Crystal & Symmetry & System & Theory & Remark & Atomic volume [Å^3/atom] & experimental value \\
\hline
cubic InN & - & at 4.5 GPa & DFT-PBE & - & 15 & InN (P63mc) at ambient pressure: volume 15.39 Å³/atom (diffraction) \\
TaSi3C4 & P3m1 & - & DFT-PBEsol & - & 11 & - \\
Al7GaN8 & P3m1 & biaxially strained by -2.25% in the (0001) plane & SevenNet-l3i5 (machine-learned potential) & - & 10 & - \\
MoWS2Se2 & Cm & - & GFN1-xTB (tight binding) & doubtful: it relaxed to a cell whose proportions differ from the given one's by over 8% & 18 & - \\
SrNb3O6 & R3m & - & MACE-MPA-0 (machine-learned potential) & - & 13 & - \\
CrTiCSi & R3m & uniaxial strain ε = -3% along [0001] & DFT-r2SCAN & - & 12 & - \\
K2Te & Fm-3m & - & DFT-r2SCAN & - & 46 & volume 45.15 Å³/atom (diffraction) \\
SrCaNb2O6 & P4/mmm & - & SevenNet-0 (machine-learned potential) & - & 13 & - \\
BiTeCl & P6_3mc & uniaxial strain ε = -0.75% along [0001] & r²SCAN+D3(BJ) & - & 33 & - \\
ilmenite-type GeMnO3 & R-3 & - & DFT-PBEsol & not the ground state & 10 & GeMnO3 (Pbca): volume 12.07 Å³/atom (diffraction) \\
AuPd & R-3m & biaxially strained by +0.8% in the (0001) plane & DFT-PBEsol & - & 16 & - \\
AlSb & I-4m2 & - & PET-OMAD-S (machine-learned potential) & - & 23 & AlSb (F-43m): volume 28.86 Å³/atom (diffraction) \\